Calculations on Sr3MoO6 [C2/m] with HSE yield a theoretical smallest direct gap of 3.855 eV. With r2SCAN0, we obtain for LiZnPSe4 [I-4] (using the LiZnPS4 cell parameters) a theoretical smallest direct gap of 3.752 eV. With MN15-L, we obtain for GaAlBN3 [Imm2] a theoretical smallest direct gap of 3.956 eV. With HSE, we obtain for KBr2 [C2/m] a theoretical smallest direct gap of 3.434 eV. Calculations on NaYBi2O6 [R3] with AK13 yield a theoretical smallest direct gap of 1.358 eV. With mBEEF, we obtain for MgGeO3 ilmenite (-1% uniaxial strain parallel to [0001]) (remark: doubtful: the differences between the cells may be largely numerical noise or rounding) a theoretical smallest direct gap of 5.050 eV. Measurements on unstrained MgGeO3 (Pbca) find an optical gap of 5.68 eV (polycrystal, 295 K, diffuse reflectance). With r2SCANh, we obtain for AgNCO [P21/m] (-1.5% uniaxial strain along [100]) a theoretical smallest direct gap of 4.319 eV. With optB88-vdW, we obtain for BaSrH3I [C2/m] (using the BaSrH3Br cell parameters) a theoretical smallest direct gap of 2.385 eV.